Computed values

formula  symmetry  system  functional  remark  result  experiment
AlSnCu  Ima2  -  OFR2  -  heat of formation 0.02 eV atom⁻¹  -
ScNbMoGa  P4mm  biaxially strained by +1% in the (110) plane, cell otherwise fixed  PET-OMat-S (machine-learned potential)  without LO-TO splitting  ω_max(Γ) 245 1/cm  -
InGaAl2N4  Amm2  -  HSE06  -  computed smallest valence-to-conduction band gap at the same k-point 2.890 eV  -
Ga2AlPAs2  Cm  -  r²SCAN  without LO-TO splitting  ω_max(Γ) 422 1/cm  -
ScGeSbTe4  R3m  -1.5% biaxial strain in the (0001) plane  TM  -  electronic density of states near the Fermi level (within about 0.2 eV) 0.126 states/eV per atom  -
CeMnGe  P4/nmm  -  PET-OMat-S (machine-learned potential)  -  volume 19.5 Å³ per atom  -
TiNbGaC  P63mc  -  PBEsol  -  bulk resistivity at room temperature 20.9 μΩ·cm  -
NbWSe2Te2  P3m1  -  rVV10  -  heat of formation -0.37 eV atom⁻¹  -
Ni2GaSb  P-6m2  same cell size and shape as Ni2SnSb  HSE06  -  computed band gap E_g 0.00 eV  -
silver thiophosphate (Ag3PS4)  Pmn21  (100) biaxial strain, ε = +1%  PBEsol  -  volume 20.8 Å³ per atom  unstrained Ag3PS4 (Pmn21): volume 21.32 Å³/atom (diffraction)
MgGaAlSeS2Te  P1  +0.8% biaxial strain in the (001) plane  PBEsol  -  computed band gap E_g 2.06 eV  -
Hf6CuAg5  Cmm2  -  r²SCAN+rVV10  -  volume 18.7 Å³ per atom  -